Computed values

Formula & Symmetry & System & Functional & Remark & Result & experimental value \\
\hline
Rb$_2$HfCl$_6$ & P$\bar{3}$m1 & fixed Rb$_2$TiCl$_6$ cell & CAM-B3LYP & - & computed E$_g$ 8.48 eV & - \\
NbSn$_2$PtTe$_8$ & P2/m & - & rVV10 & - & average DOS within approximately ±0.4 eV of the Fermi level 0.652 states/eV per atom; Voigt–Reuss–Hill shear modulus 13.62 GPa; E$_{VRH}$ 36.49 GPa; polycrystalline Poisson's ratio ν (Hill average) 0.340 & - \\
LiGaSe$_2$ & I$\bar{4}$2d & - & r2SCAN & - & average volume per atom 23.3 Å3/atom & LiGaSe2 (Pna21): volume = 22.98 Å³/atom (diffraction) \\
Ba$_2$CdTe$_2$F$_2$ & P$\bar{4}$m2 & fixed Ba$_2$ZnTe$_2$F$_2$ cell & r2SCAN & - & lowest zone-center optical phonon frequency (negative if imaginary) 52.10 cm^-1 & - \\
CaWO$_4$ & P2/c & - & PBEsol & - & bulk modulus 82 GPa & CaWO4 (scheelite, I41/a): bulk modulus = 77 GPa (powder, high-pressure X-ray diffraction) \\
In$_2$Ga$_2$STe$_3$ & P3m1 & under biaxial strain of +3% in the (0001) plane & r²SCAN+D3(BJ) & - & average volume per atom 31.9 Å3/atom & - \\
NaFe$_2$IO$_6$ & R3 & - & PBEsol & - & bulk modulus 73 GPa & - \\
Mg$_2$Si$_2$Bi$_3$Sb & C2 & - & PBEsol & - & Voigt–Reuss–Hill shear modulus 14.78 GPa; E$_{VRH}$ 39.36 GPa; polycrystalline Poisson's ratio ν (Hill average) 0.332; longitudinal wave speed c$_L$ in a polycrystal 3.256 km s⁻¹; S-wave velocity of the polycrystalline material 1.634 km s⁻¹; elastic Debye temperature θ$_D$ 171.8 K & - \\
Hf3Nb3Pd2 & Immm & - & PBEsol & doubtful: the cell and its end members may not have kept one structure & mixing enthalpy with respect to Cmmm Nb$_3$Pd and Cmmm Hf$_3$Pd 52.57 meV per atom & - \\
Mg$_2$V$_2$I$_3$Br$_5$ & Cm & - & vdW-DF-cx & not the ground state & largest local spin magnetic moment μ$_{spin}$ 2.612 μ_B & - \\
Zn$_3$V$_2$O$_8$ & P$\bar{1}$ & - & r2SCAN & - & electron effective mass 2.63 mₑ & - \\
ZrCuIn5 & P4/mmm & - & PBEsol & - & lowest zone-center optical phonon frequency (negative if imaginary) 64.58 cm^-1; e-ph resistivity at 300 K (I ∥ ab) 31.98 μΩ·cm; phonon-limited electrical resistivity ρ$_c$ at 300 K 47.90 μΩ·cm; EPC constant λ 0.685; electronic MFP λ$_e$ (T = 300 K) 4.913 nm & - \\